Calculated properties

| Formula | Symmetry | System | Functional | Remark | Result | experiment |
|---|---|---|---|---|---|---|
| LiBiHf₂O₆ | Fm3̄m, #225 | - | MACE-MPA-0 (machine-learned potential) | - | lowest zone-center optical phonon frequency (negative if imaginary) -265.7 cm⁻¹ | - |
| NaMnO₂ | P2/c, #13 | (010) in-plane biaxial strain of -2.4% | DFT-PBEsol | - | cell volume per atom 10.3 Å³/atom | unstrained NaMnO2 (C2/m): volume = 10.70 Å³/atom (diffraction) |
| Sc₃GaH₁₂ | R3̄m, #166 | - | DFT-PBEsol | without LO-TO splitting | ω_max(Γ) 1817 cm⁻¹ | - |
| TaSi₅Ge₆ | P4̄m2, #115 | - | PET-OMAD-S (machine-learned potential) | - | E_f 0.23 eV atom⁻¹ | - |
| TiSSe | - | isolated sheet, +1.2% equibiaxial in-plane strain | BLYP | doubtful: the gap is so narrow that the bands may be crossed or inverted | calculated band gap 0.11 eV | - |
| KLi₂F₃ | Immm, #71 | pressurized to 4.5 GPa | DFT-PBEsol | - | unit cell dimension a 2.936 Å; unit-cell edge length b 4.835 Å; lattice parameter c 9.386 Å; volumetric mass density 2.742 g cm⁻³; avg. NN distance rNN 1.997 Å; average K-site bond length (8 nearest neighbors) 2.571 Å | - |
| Li₂PbSbBi | P4mm, #99 | - | LDA (VWN) | - | density of states within about 0.2 eV of the Fermi energy 0.436 states/eV per atom | - |
| MgMn3S4 | P-4m2 | - | DFT-r2SCAN | - | net spin moment 0.00 μ_B/atom | - |
| ZrSiO₄ | P2₁, #4 | - | DFT-PBE | - | average Zr-site bond length (4 nearest neighbors) 2.037 Å | - |
| Hf₃Pt₂Si₃ | Cmcm, #63 | - | DFT-PBE | - | volumetric mass density 12.59 g cm⁻³; avg. NN distance rNN 2.530 Å; unit cell dimension a 3.954 Å; unit-cell edge length b 10.28 Å; lattice parameter c 13.10 Å; average Pt-site bond length (4 nearest neighbors) 2.462 Å | - |
| Li₄CTe₆O | P6̄2m, #189 | - | rSCAN | doubtful | density of states within about 0.4 eV of the Fermi energy 0.365 states/eV per atom | - |
| AuGaSbCl | R3m, #160 | pressurized to 1.5 GPa | DFT-PBEsol | - | density of states within about 0.2 eV of the Fermi energy 0.482 states/eV per atom; ⟨vF⟩ 5.870 10⁵ m/s | - |
| TaWCSi | R3m, #160 | keeping the TaNbCSi lattice | DFT-PBEsol | - | density of states within about 0.2 eV of the Fermi energy 0.735 states/eV per atom; ⟨vF⟩ 4.065 10⁵ m/s | - |
| MgAg₂ | Cmcm, #63 | pressurized to 12 GPa | DFT-PBEsol | - | cell volume per atom 15.5 Å³/atom | - |
| Sr2SnGeF8 | P4mm | - | MS2 | - | electron effective mass 0.70 m_0 | - |
| ordered Ga₀.₅Al₀.₅P | Pmc2₁, #26 | -1.2% [001] uniaxial strain | DFT-PBEsol | - | electron effective mass 0.31 m_0 | - |
| ordered TiS₁.₅Se₀.₅ | P3̄m1, #164 | - | PBE+D3(BJ) | - | E_f -1.34 eV atom⁻¹ | - |
| cubic perovskite CaHfO₃ | - | - | DFT-PBEsol | - | calculated band gap 3.59 eV | - |
| Co₂Cu₂InTl | P6̄m2, #187 | - | DFT-PBE | - | volumetric mass density 10.35 g cm⁻³; avg. NN distance rNN 2.548 Å; unit cell dimension a 4.426 Å; lattice parameter c 5.338 Å; average Tl-site bond length (11 nearest neighbors) 2.772 Å | - |
| In₅YN₆ | P31m, #157 | - | PET-MAD-S 1.6 (machine-learned potential) | - | polycrystalline shear modulus in the Voigt-Reuss-Hill approximation 47.90 GPa; isotropic Young's modulus in the Voigt–Reuss–Hill (VRH) scheme 128.0 GPa; C11 202.8 GPa; C12 106.4 GPa; C13 94.45 GPa; C33 179.2 GPa | - |
| CuAlW₂O₈ | P2, #3 | - | DFT-PBEsol | doubtful | direction-averaged hole mass mh (harmonic mean) 1.837 m_0 | - |
| ordered In₀.₅Ga₀.₅N | P4̄m2, #115 | - | PBE0 | - | calculated band gap 1.77 eV | In0.5Ga0.5N (alloy, wurtzite, P63mc): band gap = 1.75 eV (film, 295 K, optical absorption) |
| rock-salt CaS | Fm-3m | at 0.5 GPa | GW (G₀W₀@LDA) | - | calculated band gap 4.19 eV | CaS (Fm-3m) at ambient pressure: band gap = 4.41 eV |
| Nb3Te4 | P63/m | - | PET-MAD-S 1.6 (machine-learned potential) | - | bulk modulus K 54 GPa | bulk modulus = 70 GPa (synchrotron powder X-ray diffraction in a diamond anvil cell) |
| Ge₂SbGaTe₅ | P3m1, #156 | (0001) in-plane biaxial strain of -1.2% | rev-vdW-DF2 | - | cell volume per atom 28.1 Å³/atom | - |
| TaP | I4₁md, #109 | +2.25% [100]/[001] shear strain | PET-OMAD-S (machine-learned potential) | - | strain energy 2.544 meV/atom; shear stress τ 2.365 GPa | - |
| GeSi₂N₄ | Cc, #9 | (001) in-plane biaxial strain of -2% | GFN1-xTB (tight binding) | - | strain energy 9.737 meV/atom; avg. in-plane stress (+ = tension) -7.323 GPa | - |
| HfMoN2 | P-6 | +3% uniaxial strain along [0001] | DFT-PBE | - | cell volume per atom 12.0 Å³/atom | - |
| Al₆PAs₂Sb₃ | P3m1, #156 | (0001) in-plane biaxial strain of +0.75% | DFT-PBEsol | - | perpendicular strain ε⊥ along the (0001) normal -0.408 % | - |
| Be₃ZnO₃Se | Pm, #6 | -1.5% [100] uniaxial strain | DFT-PBEsol | - | unit cell dimension a 5.078 Å; unit-cell edge length b 3.136 Å; lattice parameter c 5.431 Å; volumetric mass density 4.226 g cm⁻³; avg. NN distance rNN 1.728 Å; shortest Se–neighbor distance in the first coordination shell 2.167 Å | - |
| ordered GeS₀.₁₂₅Se₀.₈₇₅ | Cm, #8 | (001) in-plane biaxial strain of +1.6% | optB88-vdW | - | electron effective mass 0.27 m_0 | - |
| MgZnSn₂O₆ | R3, #146 | pressurized to 8 GPa | DFT-r2SCAN | - | direction-averaged hole mass mh (harmonic mean) 1.988 m_0 | - |